First-principles data

Within PBE+D3(BJ), orthorhombic ZrTe5 in Cmcm (uniaxial strain ε = +2% along [100]) is found to have a lattice constant a of 4.052 Å, a lattice constant b of 14.28 Å, a lattice constant c of 13.48 Å, a density of 6.208 g/cm³, a mean distance to the nearest neighbour of 2.902 Å and a shortest distance from Te to its first shell of neighbours of 2.792 Å. In experiments on ZrTe5 (Cmcm), a = 3.987, b = 14.53, c = 13.724 Å (on the paper's own axes). In experiments on unstrained ZrTe5 (Cmcm), the density is 6.102 g/cm³ (X-ray lattice constants).

cubic La2RuMnO6 in Fm-3m was studied in DFT-LDA, where its lattice constant a equals 7.666 Å, its density equals 7.810 g/cm³ and its mean distance to the nearest neighbour equals 2.043 Å.

Within GGA-PBE, monoclinic ordered FeGa1.5Al1.5 in P2/m (+0.5% (001) biaxial strain) is found to have a lattice constant a of 6.307 Å, a lattice constant b of 6.513 Å, a lattice constant c of 6.264 Å, a density of 5.186 g/cm³, a mean distance to the nearest neighbour of 2.384 Å and a shortest distance from Fe to its first shell of neighbours of 2.365 Å.

β-pyrochlore CsW2O6 was studied in GGA-PBEsol, where its lattice constant a equals 10.33 Å, its density equals 7.194 g/cm³, its mean distance to the nearest neighbour equals 2.075 Å, its shortest distance from O to its first shell of neighbours equals 1.928 Å and its longest distance from O to its first shell of neighbours equals 1.928 Å. Experimentally, it has a = 10.321 Å (single crystal, 250 K, synchrotron single-crystal X-ray diffraction).

Within GGA-PBE, ScSbO4 in Cmmm is found to have a lattice constant a of 6.667 Å, a lattice constant b of 6.975 Å, a lattice constant c of 3.166 Å, a density of 5.205 g/cm³, a mean distance to the nearest neighbour of 2.020 Å and a shortest distance from O to its first shell of neighbours of 1.976 Å.

Cd2HgF6 in P-3m1 was studied in GGA-PBEsol, where its lattice constant a equals 3.848 Å, its lattice constant c equals 9.444 Å, its density equals 7.397 g/cm³ and its mean distance to the nearest neighbour equals 2.333 Å.

Within GGA-PBE, a 2D sheet of AgGaBr4 is found to have a lattice constant a of 3.878 Å, a lattice constant b of 7.084 Å, a mean distance to the nearest neighbour of 2.614 Å and a height between the outermost atoms of 3.029 Å.

trigonal ordered Ga0.75Al0.25P in P3m1 (uniaxial strain ε = +2% along [0001]) was studied in GGA-PBEsol, where its lattice constant a equals 3.826 Å, its lattice constant c equals 12.90 Å, its density equals 3.656 g/cm³, its mean distance to the nearest neighbour equals 2.360 Å, its shortest distance from P to its first shell of neighbours equals 2.358 Å and its longest distance from P to its first shell of neighbours equals 2.405 Å.